First-principles data

Formula, Symmetry, System, Method, Remark, Result, expt.
ordered Cd0.5Zn0.5Te, "P3m1, trigonal", -, CHGNet 0.3.0 (machine-learned potential), -, lowest optical phonon at the zone centre (negative if imaginary) 17.01 cm⁻¹, -
Cd3SiO5, "P4/nmm, tetragonal", +1% biaxial strain in the (001) plane, MACE-MPA-0+D3(BJ) (machine-learned potential), -, "energy relative to the unstrained cell 0.963 meV/atom; mean in-plane stress, positive in tension 1.151 GPa", -
HfMo2CN2, P3m1, -, PET-OMat-S (machine-learned potential), without LO-TO splitting, highest zone-center phonon frequency 660 cm⁻¹, -
CaNbO2S, P4/mmm, -, LDA, -, bulk modulus 151 GPa, -
ordered Cd0.5Zn0.5S, "R3m, rhombohedral", +2.25% shear strain between [11-20] and [1-100], PBE, -, mean distance to the nearest neighbour 2.406 Å; shortest distance from Zn to its first shell of neighbours 2.346 Å; longest distance from Zn to its first shell of neighbours 2.436 Å, -
CdF2, "Fm-3m, cubic", on the lattice of HgF2, HSE06+SOC, -, calculated band gap 4.6 eV, "unstrained CdF2 (Fm-3m): band gap = 7.8 eV (an indirect gap, at an unstated temperature)"
Pb2TiNbO6, "P4/mmm, tetragonal", -, LAK, doubtful, net magnetic moment 0.1 μB per atom, -
HfSnS3Se, P3m1, -, r2SCAN+D3(BJ), -, density 5.582 g/cm³; mean distance to the nearest neighbour 2.578 Å; lattice constant a 3.679 Å; lattice constant c 11.99 Å; mean distance from the Hf site to its 6 nearest neighbours 2.548 Å, -
ordered GaSe0.25S0.75, "P3m1, trigonal", +0.75% biaxial strain in the (0001) plane, PBE0@PBE, -, calculated smallest direct gap 2.671 eV, -
Pb2SbVO6, "Amm2, orthorhombic", +1.5% biaxial strain in the (100) plane, PET-MAD-S 1.6 (machine-learned potential), -, "energy relative to the unstrained cell 1.623 meV/atom; mean in-plane stress, positive in tension 0.977 GPa", -
CSi7, "P-43m, cubic", -, GFN1-xTB (tight binding), -, volume 19 Å³ per atom, -
Ge4Si3C3, "R3m, rhombohedral", at 1.5 GPa, GFN1-xTB (tight binding), -, volume 17 Å³ per atom, -
Zn2HfSnO6, "R3, rhombohedral", +2.4% biaxial strain in the (11-20) plane, LDA, -, calculated smallest direct gap 2.507 eV, -
Mg2HfGeO6, "R3, rhombohedral", -, MACE-MPA-0 (machine-learned potential), -, elastic constant C44 68.25 GPa; Poisson's ratio (Hill average) 0.266; longitudinal speed of sound in a polycrystal 6.412 km/s; transverse speed of sound in a polycrystal 3.618 km/s; elastic Debye temperature 540.8 K, -
Zn3Ge3P4F4, "Imm2, orthorhombic", -, PBE, -, lattice constant a 7.594 Å; lattice constant b 7.703 Å; lattice constant c 9.188 Å; density 3.793 g/cm³; mean distance to the nearest neighbour 2.131 Å, -
Ta3VO10, "Pm, monoclinic", at 3 GPa, LDA, -, longest distance from V to its first shell of neighbours 1.902 Å; change in volume -2.796 %, -